compound, symmetry, case, theory, remark, result, measured
Cu3In, Pmmn, (001) surface, r2SCAN meta-GGA, -, workfunction 4.3 eV, -
BiScS3, R3c, -, "AMSET without the carriers' screening of phonons (r2SCAN's bands fitted to HSE06's, with spin-orbit coupling)", -, "μh (AMSET, 600 K) 5 cm²/Vs; p-type PF_max (AMSET, 600 K) 8.4 μW/(cm K²); S (AMSET, p = 10¹⁹ cm⁻³, T = 600 K) 469 uV/K; p-type zT_max at 600 K for an assumed κ_lat 0.38; μh (AMSET, 600 K, second-best axis) 5 cm²/Vs; 1/τ_POP (holes, pure crystal, 600 K) 318.4 per ps", -
GaAlTe3, Cc, -, r2SCAN meta-GGA, -, density ρ 4.93 g/cm^3; signed distance to the hull of all other phases (positive above) 7 meV per atom; atomization energy per atom 3.12 eV/atom, -
TlCl, #221, (100) surface plane, r2SCAN meta-GGA, -, ionisation energy 5.2 eV, -
La3InC, #221, -, r2SCAN meta-GGA, -, "width of the photon-energy range with indefinite permittivity 0.00 eV; C* 6; lightness L* 76; a* (CIE 1976 L*a*b*) 3; b* color value (+ yellow, − blue) 5; minimum ħω_p over polarizations 2.10 eV", -
La2Ag3Zn, #8, -, r2SCAN meta-GGA, -, r2SCAN electron-phonon resistivity at 300 K in the lowest-resistivity direction 46.98 μΩ·cm, -
orthorhombic ZnGeN2, -, -, an optimally tuned hybrid (PBE-based), -, tuned short-range Hartree–Fock exchange fraction 22.3 %; spread Ω of the Wannier function used in the optimal tuning 1.45 Å², -
CuMg2AlSe4, #121, -, r2SCAN+rVV10, -, modulus of elasticity in shear 22 GPa; E-modulus 58 GPa, -
Gd(CN2)Cl, P21/m, -, HSE06 hybrid DFT, -, theoretical Eg 4.6 eV, -
beta-ZrMo2O8, -, -, BSE on r2SCAN, -, O K-edge XLD 2.19 Mb; BSE core-exciton binding energy of the first O K-edge peak 1.8 eV, -
AlHf4N3, #194, (10-10) surface plane, r2SCAN meta-GGA, -, workfunction 3.1 eV, -
Sr2Ni, #12, -, r2SCAN+rVV10, -, average volume per atom 37 Å^3/atom, -
Ag2TeF6, #136, -, r2SCAN0, -, theoretical minimum vertical gap between the valence and conduction bands 5.40 eV; density ρ 4.92 g/cm^3; signed distance to the hull of all other phases (positive above) 114 meV per atom, -
RaTi2O5, #5, (11-1) surface plane, r2SCAN meta-GGA, perhaps lowered by a distortion, surface energy σ 0.9 J/m², -
cementite (Fe3C), -, (110) surface plane, r2SCAN meta-GGA, -, surface energy σ 2.3 J/m², -
CaSnF4, #123, -, r2SCAN meta-GGA, -, E_form -3.2 eV/atom, -
stannite Cu2MgSnSe4, -, temperature: 300, Boltzmann equation in r2SCAN, -, "isotropic average of the lattice thermal conductivity tensor at 300 K (Boltzmann transport, r2SCAN meta-GGA) 4.90 W/mK; lowest directional κL at 300 K (r2SCAN) 4.42 W/mK; lattice thermal conductivity anisotropy κ_max/κ_min at 300 K (r2SCAN) 1.16; mean relative phonon linewidth at 300 K (r2SCAN) 2.7 %; coherence fraction κC/(κP + κC) at 300 K from r2SCAN BTE calculations 2.00 %", -
Cu2MgSiTeSe3, #8, -, "derived from AMSET without the carriers' screening of phonons (r2SCAN's bands fitted to HSE06's, with spin-orbit coupling), and from the phonons' Boltzmann equation (r2SCAN)", -, "ZT_max (p-type, T = 300 K, calculated κph) 0.056", -
Cd3AsCl3, #62, (110) surface plane, r2SCAN+rVV10, -, surface energy σ 0.4 J/m², -
MnUO4, #74, -, r2SCAN+U, -, magnetic moment per atom 0.8 μB/atom, -
CaHgSi2P4, #82, -, r2SCANh, -, average volume per atom 22 Å^3/atom, -
Cu3PSe4, #121, -, HSE06 hybrid DFT, -, theoretical minimum vertical gap between the valence and conduction bands 1.01 eV; theoretical band gap including spin-orbit coupling 0.88 eV, "Cu3PSe4 (Pmn21): band gap 1.4 eV (powder, 295 K, diffuse reflectance), band gap 1.35 eV (optical band gap)"
Ni3Cu4, I4/mmm, -, r2SCAN meta-GGA, -, density ρ 9.29 g/cm^3; signed distance to the hull of all other phases (positive above) 33 meV per atom; atomization energy per atom 4.19 eV/atom; DOS at the Fermi level 0.65 per eV per atom, -
K2AgRhBr6, #164, -, "r2SCAN+rVV10 with independent particles and HSE06's gap, at long wavelengths", -, IPA birefringence Δn(0) in the static limit 0.005; static refractive index in the independent-particle approximation 1.99, -